compound  symmetry  case  method  remark  result  measured
delafossite AgAlO2  R-3m  -2.25% uniaxial strain along [1-100], other dimensions held  PBEsol  -  total energy per atom referenced to zero strain 5.883 meV/atom; tension-positive uniaxial stress -7.334 GPa  -
rhombohedral ZnMnF6  R-3, #148  -  HSE06  -  net magnetic moment μ 0.38 μB/atom  saturation moment per atom = 0.359 μB (LiSbF6 type, 4.2 K, magnetization vs 1/H)
NbNi  P4/mmm  -  LDA  -  DOS near EF (about ±0.2 eV) 0.935 states/eV per atom; ⟨vF⟩ 4.316 10⁵ m/s  -
M-yttrium orthotantalate  C2/c, #15  ε_[100] = +2%, uniaxial  PET-OMAD-S (machine-learned potential)  -  total energy per atom referenced to zero strain 2.776 meV/atom; tension-positive uniaxial stress 3.520 GPa  -
orthorhombic HfTi2SiO8  Cmm2, #35  -  PBEsol  without LO-TO splitting  maximum zone-center phonon frequency (no LO-TO splitting) 825 cm⁻¹  -
alpha-titanium  -  ε_[11-20] = +1%, uniaxial  HSE06  -  mean atomic volume 17.3 Å³ per atom  unstrained Ti (P63/mmc): volume = 17.66 Å³/atom (diffraction)
cubic Ba2TiMnO6  Fm-3m, #225  -  HISS  not the ground state  Poisson's ratio (Voigt–Reuss–Hill average) 0.227; longitudinal sound velocity vl (polycrystalline) 7.551 km/s; transverse sound velocity vt of the polycrystalline aggregate 4.486 km/s; Debye characteristic temperature from elastic data 646.3 K  -
tetragonal HfScInAl  I4/mmm, #139  -  LDA  doubtful: it includes the strain energy of another functional's geometry  E_f -0.36 eV per atom  -
tetragonal zirconium oxide  P4_2/nmc, #137  under 10 GPa pressure  r2SCAN  without LO-TO splitting  maximum zone-center phonon frequency (no LO-TO splitting) 693 cm⁻¹  ZrO2 (tetragonal, P42/nmc) at ambient pressure: highest zone-centre phonon = 648 cm⁻¹ (powder, Raman spectroscopy)
orthorhombic TaNb3V4Al4  Pmm2, #25  +0.5% equibiaxial strain in (001)  PBEsol  -  mean atomic volume 15.3 Å³ per atom  -
tetragonal CaLuS2  P4/mmm, #123  -  PBEsol  -  DOS near EF (about ±0.2 eV) 0.269 states/eV per atom; ⟨vF⟩ 8.406 10⁵ m/s; VRH shear modulus G 56.11 GPa; polycrystalline Young's modulus (Hill) 138.5 GPa; elastic stiffness constant C11 153.3 GPa; elastic stiffness constant C12 84.69 GPa  -
trigonal Zr3SSe5  P3m1, #156  +2% equibiaxial strain in (0001)  r2SCAN+D3(BJ)  -  total energy per atom referenced to zero strain 8.666 meV/atom; mean in-plane stress (negative in compression) 2.676 GPa  -
trigonal Ti3CN2  P-3m1, #164  -  PBEsol  -  DOS near EF (about ±0.2 eV) 0.371 states/eV per atom; VRH shear modulus G 206.2 GPa; polycrystalline Young's modulus (Hill) 499.8 GPa; elastic stiffness constant C11 555.0 GPa; elastic stiffness constant C12 146.5 GPa; elastic stiffness constant C13 166.3 GPa  -
trigonal Cd3Zn3S2Te4  P3m1, #156  -  CAM-B3LYP  -  elastic stiffness constant C33 102.0 GPa; elastic stiffness constant C44 18.66 GPa; Poisson's ratio (Voigt–Reuss–Hill average) 0.318; longitudinal sound velocity vl (polycrystalline) 3.824 km/s; transverse sound velocity vt of the polycrystalline aggregate 1.975 km/s; Debye characteristic temperature from elastic data 214.4 K  -
rhombohedral Co3PtSi4  R3, #146  -  PET-OMat-S (machine-learned potential)  -  elastic stiffness constant C44 70.97 GPa; Poisson's ratio (Voigt–Reuss–Hill average) 0.337; longitudinal sound velocity vl (polycrystalline) 6.008 km/s; transverse sound velocity vt of the polycrystalline aggregate 2.978 km/s; Debye characteristic temperature from elastic data 437.0 K  -
orthorhombic TaZrMo2P4  Amm2, #38  -  PBEsol  -  electrical resistivity at 300 K 29.4 micro-ohm cm  -
trigonal BeZn5Te6  P3m1, #156  -  PBEsol  -  lowest zone-center optical phonon frequency (negative if imaginary) 27.31 cm⁻¹; average ε∞ 8.642; orientationally averaged refractive index in the long-wavelength limit 2.940  -
monoclinic NaInSe2  C2, #5  lattice fixed to that of NaInS2  PBEsol  without LO-TO splitting  maximum zone-center phonon frequency (no LO-TO splitting) 256 cm⁻¹  -
rhombohedral ScAlN2  R-3m, #166  ε_[11-20] = -2.4%, uniaxial  PBEsol  -  lowest zone-center optical phonon frequency (negative if imaginary) 209.1 cm⁻¹; lattice thermal conductivity at 300 K, averaged over x, y and z 30.04 W/m-K; lattice thermal conductivity perpendicular to the c axis at 300 K 30.57 W/m-K; κph ∥ c at 300 K 28.98 W/m-K; mean κ_lat of the monoisotopic crystal at T = 300 K 30.05 W/m-K  -
monoclinic Ba4Zn2BiAsSb2  Pm, #6  -  r2SCAN  -  calculated Eg (direct) 0.542 eV  -
orthorhombic CuSi  Immm, #71  -  MACE-MPA-0 (machine-learned potential)  -  lowest zone-center optical phonon frequency (negative if imaginary) 78.97 cm⁻¹  -
monoclinic CaMgSi2Ge  Pm, #6  -  PET-OMAD-S (machine-learned potential)  -  E_f -0.14 eV per atom  -
N  P42/mnm  at 1 GPa  CHGNet 0.3.0+D3(BJ) (machine-learned potential)  doubtful: it relaxed to a cell whose proportions differ from the given one's by over 8%  mean atomic volume 17.2 Å³ per atom  -
rutile GeO2  P42/mnm  +2.4% uniaxial strain along [110], other dimensions held  LDA  -  calculated band gap Eg 1.34 eV  unstrained GeO2 (rutile, P42/mnm): band gap = 4.68 eV (10 K, optical absorption)
monoclinic Sc2CuAgSn2S6  Cm, #8  ε_[100] = +1%, uniaxial  PBEsol  without LO-TO splitting  maximum zone-center phonon frequency (no LO-TO splitting) 361 cm⁻¹  -
monoclinic Na2PbGeSe4  Cm, #8  -  PBEsol  -  average ε∞ 9.597; orientationally averaged refractive index in the long-wavelength limit 3.098  -
PbS  P21/m  at 6 GPa  PBEsol  -  lowest zone-center optical phonon frequency (negative if imaginary) 34.39 cm⁻¹  -
tetragonal RuCoNiAl3  P4mm, #99  -2% equibiaxial strain in (110)  MACE-MPA-0 (machine-learned potential)  -  mean atomic volume 12.1 Å³ per atom  -
rhombohedral KAlSbH  R3m, #160  -2% equibiaxial strain in (0001)  PBEsol  -  lowest zone-center optical phonon frequency (negative if imaginary) 88.67 cm⁻¹; average ε∞ 6.998; orientationally averaged refractive index in the long-wavelength limit 2.645; double refraction (ne − no) -0.664  -
rhombohedral Zr3TiTe8  R-3m, #166  -  TASK  doubtful  DOS near EF (about ±0.4 eV) 0.222 states/eV per atom  -
orthorhombic Cd3Zn2Se2Te3  Imm2, #44  +2% equibiaxial strain in (010)  HSE06  -  lowest zone-center optical phonon frequency (negative if imaginary) 32.64 cm⁻¹  -
trigonal CrNiSe2  P-31m, #162  -  PBEsol  not the ground state  net magnetic moment μ 0.70 μB/atom  -